Q: What does RPA@r2SCAN give for KHBr2 (R-3m)?
A: The formation enthalpy is -1.14 eV per atom.

Q: What does DFT (PBEsol) give for PdSi2 (I4/mmm) (remark: without LO-TO splitting)?
A: The highest optical phonon frequency at Γ is 354 cm^-1.

Q: What does r2SCAN meta-GGA give for In3Pd2 (P-3m1)?
A: The formation enthalpy is -0.55 eV per atom.
Experiment gives In3Pd2 (P-3m1) a formation enthalpy of -285 kJ/mol (300 K, high-temperature direct drop calorimetry).

Q: What does r2SCAN meta-GGA give for Bi2Ni2Pd2Zr3Sb2 (Pm)?
A: The cell length a is 7.090 Å, the unit-cell edge length b is 4.240 Å, the lattice parameter c is 7.651 Å, the crystal density is 9.139 g/cm3, the nearest-neighbor distance averaged over all atoms is 2.663 Å and the interaxial angle β in the conventional cell is 91.75 degrees.

Q: What does HSE06 hybrid DFT give for TiLiK2Cl6 (P-3m1)?
A: The maximum site-projected spin moment is 0.863 μB.

Q: What does SevenNet-0 (machine-learned potential) give for ordered Cu2Zn0.5Cd0.5AlTe4 (Amm2) (biaxial ε∥ = +0.5%, (001) plane)?
A: The elastic strain energy is 0.144 meV atom⁻¹ and the average in-plane stress (tensile positive) is 0.165 GPa.

Task: estimate the HSE06+D3 result for ZrTeSe4 (C2/m) (biaxial ε∥ = +1.5%, (100) plane).
Answer: longest Te bond length in the first coordination shell 2.779 Å and strain perpendicular to the (100) plane -0.944 %

Task: estimate the r2SCAN+D3(BJ) result for VW3S7Te (P3m1) (ferromagnetic) (remark: doubtful: it includes the strain energy of another functional's geometry).
Answer: formation enthalpy -0.89 eV per atom

Q: What does PET-OMat-S (machine-learned potential) give for NbTiZr4N6 (Amm2)?
A: The Voigt–Reuss–Hill shear modulus is 125.9 GPa, the Young's modulus (Voigt–Reuss–Hill average) is 320.7 GPa, the Hill-averaged Poisson ratio is 0.274, the polycrystalline P-wave velocity is 7.555 km s⁻¹, the S-wave velocity of the polycrystalline material is 4.216 km s⁻¹ and the Debye temperature from elastic constants is 618.7 K.

Q: What does PBEsol+D3 give for Al2Ga3InN6 (R3)?
A: The average electron effective mass is 0.20 m₀.

Task: estimate the r2SCAN meta-GGA result for TiCuIn2S4 (Amm2).
Answer: V/N 23.4 Å^3/atom

Q: What does GFN1-xTB (tight binding) give for MoNbSe4 (Pmmn)?
A: The V/N is 19.0 Å^3/atom.